Computed values

Crystal; Space group; Case; measured; Method; Result
tetragonal rubidium nitride (RbN3); P4/mmm, #123; -; -; DFT-PBEsol; "lowest optical-branch frequency at the BZ center (negative for an imaginary mode) 97.22 cm⁻¹; ⟨ε∞⟩ 2.538; n∞ (orientational average) 1.593; Δn (ne − no) 0.412"
rhombohedral Ag-Cu-Sn compound AgCuSn; R3m, #160; -; -; DFT-PBEsol; lowest optical-branch frequency at the BZ center (negative for an imaginary mode) 65.22 cm⁻¹
TiNiGe half-Heusler; -; -; -; PET-OMat-S (machine-learned potential); "lowest optical-branch frequency at the BZ center (negative for an imaginary mode) 235.1 cm⁻¹; directionally averaged lattice thermal conductivity κL at 300 K 19.35 W/(m K); average lattice thermal conductivity of the isotopically pure crystal at 300 K 21.42 W/(m K)"
tetragonal W-Mo-Rh-Al compound WMoRhAl5; P4/mmm, #123; -; -; DFT-r2SCAN; lowest optical-branch frequency at the BZ center (negative for an imaginary mode) 88.41 cm⁻¹
wurtzite AlN; P63mc; -; thermal conductivity 260 W/(m K) (wurtzite), thermal conductivity 285 W/(m K) (wurtzite, 300 K, highest measured value); DFT-PBEsol; "lowest optical-branch frequency at the BZ center (negative for an imaginary mode) 234.4 cm⁻¹; directionally averaged lattice thermal conductivity κL at 300 K 312.1 W/(m K); phonon thermal conductivity κph in the plane normal to c at 300 K 324.3 W/(m K); c-axis lattice thermal conductivity at 300 K 287.8 W/(m K); average lattice thermal conductivity of the isotopically pure crystal at 300 K 312.5 W/(m K)"
HgZn2S3; P3m1; -; -; PET-OMAD-S (machine-learned potential); lowest optical-branch frequency at the BZ center (negative for an imaginary mode) 33.66 cm⁻¹
TiTa2VC4; P4/mmm; -; -; MACE-MPA-0 (machine-learned potential); lowest optical-branch frequency at the BZ center (negative for an imaginary mode) 126.0 cm⁻¹
cubic LaH2; -; +2% biaxial strain parallel to (001); unstrained LaH2 (Fm-3m): resistivity 30 μΩ cm (295 K); DFT-r2SCAN; "lowest optical-branch frequency at the BZ center (negative for an imaginary mode) 783.7 cm⁻¹; 300 K lattice-scattering resistivity in the basal plane 23.99 μΩ·cm; phonon-induced electrical resistivity in the c direction at 300 K 21.35 μΩ·cm; electron-phonon interaction constant lambda 0.268; electronic mean free path ℓ at 300 K 7.727 nm"